Computed values

Compound & Space group & Case & observed & Method & Remark & Result \\
\hline
molybdenum tin sulfide MoSnS$_4$ & P-6m2 & - & - & optB88-vdW & - & ΔE$_f$ -0.53 eV per atom \\
ordered Sn$_{0.375}$Si$_{0.625}$ & C2/c & -3.6% [100] uniaxial strain & - & PBE & - & atomic volume 25.2 A^3/atom \\
Hf2Ti2VN5 & Imm2 & - & - & MACE-MPA-0 (machine-learned potential) & - & ΔE$_f$ -1.63 eV per atom \\
magnesium zinc oxide Mg$_2$ZnO$_3$ & P-6m2 & -1.2% [1-100] uniaxial strain & - & HSE06@PBE & - & theoretical bandgap 3.56 eV \\
NbSiC2 & P3m1 & - & - & PBEsol & - & second-order elastic constant C$_{13}$ 118.5 GPa; second-order elastic constant C$_{33}$ 369.2 GPa; second-order elastic constant C$_{44}$ 58.16 GPa; Drude ħω_p (rms average over x, y and z) 4.117 eV; ω$_p$ (basal plane) 3.873 eV; Drude plasma frequency for light polarized along c 4.568 eV \\
NaTl-type InLi & - & - & volume = 19.53 Å³/atom (diffraction) & PET-OMat-S (machine-learned potential) & - & atomic volume 20.5 A^3/atom \\
CsAuCuCl3 & Ama2 & - & - & PET-MAD-S 1.6 (machine-learned potential) & - & ΔE$_f$ -1.03 eV per atom \\
nickel mercury fluoride NiHgF$_3$ & Pm-3m & - & - & PBEsol & - & atomic volume 12.8 A^3/atom \\
ordered In0.25Ga0.25Al0.5N & Pm, #6 & +2% (001) biaxial strain & - & PBE & - & distance from indium to the furthest atom in its first coordination sphere 2.190 angstrom; out-of-plane strain ε$_⊥$ for the (001) orientation -1.273 % \\
Pb$_6$S$_3$SeTe$_2$ & P3m1 & - & - & PW91 & doubtful: it includes the strain energy of another functional's geometry & ΔE$_f$ -0.39 eV per atom \\
niobium tungsten oxide NbWO$_4$ & Cmmm & +6.75% [001]/[100] shear strain & - & PBEsol & - & mean distance to the closest neighbouring atom 1.994 angstrom; minimum distance from O to its nearest neighbors 1.961 angstrom; distance from oxygen to the furthest atom in its first coordination sphere 2.092 angstrom \\
magnesium cadmium zinc oxide MgCd$_2$ZnO$_4$ & Pm & -1.6% (100) biaxial strain & - & PBE+D4 & - & effective mass of electrons 0.14 m_e \\
WMn$_2$Sn intermetallic & Fm-3m & - & - & r2SCAN & - & average band velocity magnitude at E$_F$ 3.066 10⁵ m/s \\
BaCo2O3 & Cmmm & - & - & PBE+U & - & net spin moment 0.00 μ_B/atom \\
lithium manganese(III) oxide & C2/m & pressurized to 10 GPa & LiMnO2 (Pmmn) at ambient pressure: volume = 9.23 Å³/atom (diffraction) & MACE-MPA-0 (machine-learned potential) & - & atomic volume 9.1 A^3/atom \\
AuCu$_4$ intermetallic & R-3m & - & - & SCAN & doubtful: it includes the strain energy of another functional's geometry & ΔE$_f$ 0.05 eV per atom \\